MS1 gives tetragonal Zn5STe4 (I-4m2, no. 119) a hole mass (harmonic mean over directions) of 0.233 m_e.
Experimentally, CuGaTe2 (I-42d) has a band gap of 1.23 eV (chalcopyrite). optB88-vdW+U predicts that chalcopyrite copper gallium ditelluride has a calculated smallest direct gap of 0.561 eV.
DFT-PBEsol predicts that tetragonal In2AsN (P4/mmm, no. 123) has a calculated band gap of 0.00 eV.
SG4 predicts that tetragonal LiSr2PO (P4/mmm, no. 123) has a lowest optical phonon at the zone centre (negative if imaginary) of 68.15 cm⁻¹.
MACE-MPA-0+D3(BJ) (machine-learned potential) gives tetragonal BaAl2S4 (barium aluminum sulfide) (I422, no. 97) a formation energy of -1.59 eV/atom.
hybrid DFT (HSE06) predicts that monoclinic LuSeO3F (P21/m, no. 11) has a formation energy of -2.45 eV/atom.
hybrid DFT (HSE06) gives cubic Cu6In2N (Fm-3m, no. 225) (remark: doubtful) a density of states within about 0.2 eV of the Fermi level of 0.275 states/eV per atom.
DFT-PBEsol predicts that NbPt2Al (P4/mmm) has an elastic Debye temperature of 326.3 K.
TM predicts that rhombohedral RbCO3 (R-3c, no. 167) (same cell size and shape as CsCO3) (remark: doubtful: the average over energy may be far from the value at the Fermi level itself, and can even change the other way) has a density of states within about 0.2 eV of the Fermi level of 1.113 states/eV per atom.
hybrid DFT (HSE06) gives ZnInAlTe4 (I-4) a calculated smallest direct gap of 1.925 eV and a hole mass (harmonic mean over directions) of 0.297 m_e.
vdW-DF3-opt1 predicts that tetragonal WRu2In (P4/mmm, no. 123) has a density of states within about 0.2 eV of the Fermi level of 0.815 states/eV per atom and a mean Fermi velocity of 4.692 10⁵ m/s.
DFT-PBEsol predicts that tetragonal Pb4C3Ge (I-42m, no. 121) has a lowest optical phonon at the zone centre (negative if imaginary) of 54.72 cm⁻¹.
In experiments on unstrained TiO2 (anatase, I41/amd), the band gap is 3.2 eV (bulk). DFT (r2SCAN) gives anatase titanium(IV) oxide (I41/amd, no. 141) (-0.75% uniaxial strain parallel to [100]) a calculated band gap of 2.56 eV.
DFT-PBEsol gives cubic Tl2VF6 (Fm-3m, no. 225) (+1.6% uniaxial strain parallel to [111]) a volume of 17.1 Å³/atom.
SCAN gives cubic HfAuAgZn (F-43m, no. 216) a volume of 16.8 Å³/atom.
As measured, AgIn2 (I4/mcm) has a volume of 22.17 Å³/atom (diffraction). vdW-DF-cx gives φ-AgIn2 (I4/mcm, no. 140) a volume of 22.0 Å³/atom.
hybrid DFT (HSE06) gives rhombohedral CdCN2 (cadmium carbodiimide) (R-3m, no. 166) (shear strain of +4.5% between the [0001] and [11-20] directions) a mean distance to the nearest neighbour of 1.514 Å, a shortest distance from C to its first shell of neighbours of 1.226 Å and a longest distance from C to its first shell of neighbours of 1.226 Å.
DFT-PBEsol predicts that tetragonal InSb2O4Br (P4/mmm, no. 123) has a calculated band gap of 0.82 eV.
r2SCAN+rVV10 predicts that orthorhombic CrRh2 (Immm, no. 71) (remark: not the ground state; doubtful) has a mean Fermi velocity of 3.444 10⁵ m/s.
DFT (LDA) predicts that orthorhombic MnIr (Cmmm, no. 65) (remark: not the ground state) has a density of states within about 0.2 eV of the Fermi level of 1.293 states/eV per atom, a mean Fermi velocity of 2.711 10⁵ m/s, a spin polarisation near the Fermi level of 3.82 % and a largest spin moment on one atom of 0.907 μB.
DFT (r2SCAN) predicts that CoAuSn2 (P-3m1) has a resistivity times mean free path, ρλ (in the basal plane) of 7.943 10⁻¹⁶ Ω m² and a resistivity times mean free path, ρλ (along c) of 25.62 10⁻¹⁶ Ω m².
DFT-PBEsol gives monoclinic SrRu2S4O2 (C2, no. 5) a formation energy of -0.85 eV/atom.
DFT (LDA) predicts that rhombohedral TlIO3 (thallium iodate) (R3m, no. 160) (remark: without LO-TO splitting) has a highest zone-center phonon frequency of 638 cm-1.
MS1 predicts that orthorhombic Ti3TaSi2 (Cmmm, no. 65) has a density of states within about 0.2 eV of the Fermi level of 0.738 states/eV per atom.
PET-OMat-S (machine-learned potential) gives NaZnSb (P63mc) a bulk modulus of 41 GPa.
DFT (r2SCAN) gives monoclinic K2HfBr6 (potassium hexabromohafnate) (C2/m, no. 12) (remark: doubtful) a mean electron effective mass of 1.73 m_e.
DFT-PBEsol gives tetragonal La4CuAl (P4/mmm, no. 123) a bulk modulus of 34 GPa.
r2SCAN+rVV10 gives trigonal Sn2SSeTe2 (P3m1, no. 156) a lowest optical phonon at the zone centre (negative if imaginary) of 22.18 cm⁻¹.
Measurements on LuFeO3 (orthoferrite, Pnma) find a saturation moment per atom of 0.0108 μB (in a saturating field, weak ferromagnetic moment of canted antiferromagnet). DFT (r2SCAN) predicts that rhombohedral LuFeO3 (R-3c, no. 167) has a net magnetic moment of 1.00 μB/atom.
r2SCAN+rVV10 gives tetragonal SrZn2Al2 (I4/mmm, no. 139) a formation energy of -0.32 eV/atom.
DFT-PBEsol gives tetragonal IrCoNi2Si2 (P4mm, no. 99) a lowest optical phonon at the zone centre (negative if imaginary) of 101.9 cm⁻¹.
hybrid DFT (HSE06) gives CaZn2Si2 (I4/mmm) a volume of 18.3 Å³/atom.